Simulation summary

## Ag₂CuSbTe₄ (space group I4̄2m), -1% axial strain in the [100] direction
r²SCAN+rVV10 results
atomic volume: 31 Å³ per atom

## MgP4 (space group P21/c)
r2SCAN results
atomic volume: 20 Å³ per atom
experiment: volume 19.46 Å³/atom (diffraction)

## stannite Cu₂HgGeTe₄
PBE0 results
atomic volume: 29 Å³ per atom

## PdNiO2 (space group R-3m), -0.5% biaxial strain in the (0001) plane
r2SCAN results
atomic volume: 10 Å³ per atom